DFT results

## GeSi8C [R3m], pressure: 16 GPa
rVV10 results
near-Fermi-level density of states (DOS, window half-width ≈ 0.2 eV): 0.085 states/eV per atom

## RhSn2 [Fm-3m]
PBEsol+DMFT results
maximum PM-phase persistent d-shell moment: 0.000 μB
maximum instantaneous local moment of a d shell: 1.107 μB
QP mass enhancement: 1.029

## Nb4C2PS [P-6m2]
SevenNet-l3i5 (machine-learned potential) results
ΔHf: -0.79 eV/atom

## half-Heusler ZrRhBi, +2% (001) biaxial strain, out-of-plane dimension fixed
hybrid DFT (HSE06) results
calculated band-gap energy: 1.23 eV

## TaAlSn [Imma]
DFT-LDA results
near-Fermi-level density of states (DOS, window half-width ≈ 0.4 eV): 0.457 states/eV per atom

## TiRu4Zn2Ge [P4/mmm]
PET-OMat-S (machine-learned potential) results
min. optical phonon freq. at Γ (imag. as negative): 75.92 cm-1

## IrGeTe4 [P-1]
DFT-LDA results
near-Fermi-level density of states (DOS, window half-width ≈ 0.4 eV): 0.444 states/eV per atom

## ZrTiTe4 [P2/m], (100) in-plane biaxial strain of +1.2%
r²SCAN+D3(BJ) results
calculated band-gap energy: 0.00 eV

## K2CdSiO4 [I-4]
r²SCAN+D3(BJ)-ATM results
ΔHf: -2.24 eV/atom

## Heusler TiFe2Sn
DFT (r2SCAN) results
mass per unit volume: 8.601 g/cm³
mean distance to the closest neighbouring atom: 2.594 Å
lattice parameter a: 5.990 Å
mean distance d_avg of the 8 nearest atoms from the Sn site: 2.594 Å
experiment: a = 6.062 Å (polycrystal, 95.68% dense, 295 K, powder X-ray diffraction)

## delta-AuSn [P63/mmc], -1% uniaxial strain along [0001]
hybrid DFT (HSE06) results
calculated band-gap energy: 0.00 eV
experiment: unstrained AuSn (B8_1, P63/mmc): band gap = 0 eV (a metal, no gap)

## Ga2Se5 [I4/m]
DFT (r2SCAN) results
mass per unit volume: 5.013 g/cm³
mean distance to the closest neighbouring atom: 2.468 Å
lattice parameter a: 7.406 Å
cell parameter along the c axis: 6.454 Å
Se-site bond distance averaged over the first neighbor shell: 2.513 Å